DFT results

DFT (r2SCAN) run on triclinic CoNiSi4 (space group P-1), neutral Vac_Ni, calculated in a cell of 36 atoms finished: mean density of states in a window of roughly ±0.4 eV centred on EF = 0.183 states/eV per atom
DFT (PBE) run on tetragonal Pb2Pd (space group I4/mcm), (101) slab, 6.8 Å thick layer (remark: doubtful) finished: mean density of states in a window of roughly ±0.2 eV centred on EF = 0.701 states/eV per atom
hybrid DFT (HSE06) run on HfZrGe2O8 (space group I-4), Bi substituting for Ge (site 2 of 2), 1 in 4 finished: computed largest energy gap near the Fermi level = 2.570 eV, computed highest occupied to lowest unoccupied eigenvalue gap = 0.939 eV, total spin magnetic moment of the cell = 0.995 μ_B, maximum local spin moment = 0.158 μ_B
DFT (PBEsol) run on wurtzite GaP (space group P63mc), (10-10) surface, 16.6 Å film finished: surface energy per unit area = 0.75 J/m2; vs measured: GaP (zinc-blende, F-43m): surface energy 1.9 J/m² ((110) face)
DFT (r2SCAN) run on rhombohedral ordered Mg0.5Zn0.5O (space group R-3m) finished: a-axis lattice constant = 2.996 Å, c-axis length = 29.35 Å
DFT (PBE) run on monoclinic O4SiTi (space group P2), neutral Vac_O (site 4 of 6), 36-atom supercell, referenced to the pure elements finished: E_form = 5.31 eV
DFT (PBE) run on MnP-type NiSi, (100) slab, 10.4 Å thick layer finished: mean density of states in a window of roughly ±0.2 eV centred on EF = 0.397 states/eV per atom
DFT (PBEsol) run on orthorhombic LiMgO4V (space group Cmcm), neutral Va_V, calculated in a cell of 28 atoms finished: maximum local spin moment = 1.073 μ_B
DFT (PBEsol) run on ordered TaAs0.5P0.5, slab model of the (11-20) surface, approximately 10 Å thick, with Si on the outermost As sites finished: mean density of states in a window of roughly ±0.2 eV centred on EF = 0.515 states/eV per atom
DFT (LDA) run on C54 Si2Ti finished: average volume per atom = 13.6 Å³ per atom; vs measured: volume 14.14 Å³/atom (diffraction)
optB88-vdW run on monoclinic HfS2Te (space group P2_1/m) (remark: doubtful: the k-mesh, or the interpolation on it, may be too coarse) finished: mean density of states in a window of roughly ±0.2 eV centred on EF = 0.053 states/eV per atom
DFT (PBEsol) run on orthorhombic ordered Sn0.5Ge0.5O2 (space group Cmmm) finished: ω_max(Γ) of the simulation cell = 773.3 cm⁻¹
r2SCAN+rVV10 run on demicheleite-(I) (BiIS), Hf_Bi, 1-in-8 replacement (remark: doubtful: it includes the strain energy of another functional's geometry) finished: energy of substitution = -1.52 eV
DFT (PBE) run on cubic H2Sr (space group Fm-3m), (111) slab, 10.2 Å thick layer finished: ionization energy = 4.16 eV
DFT (PBEsol) run on monoclinic CoFeNi (space group C2/m), (100) slab, 18.1 Å thick layer finished: computed Eg = 0.00 eV
DFT (PBEsol) run on cubic AsCuO6Sr2 (space group Fm-3m), Sn_As, 1-in-4 replacement (remark: doubtful) finished: energy of substitution = 0.41 eV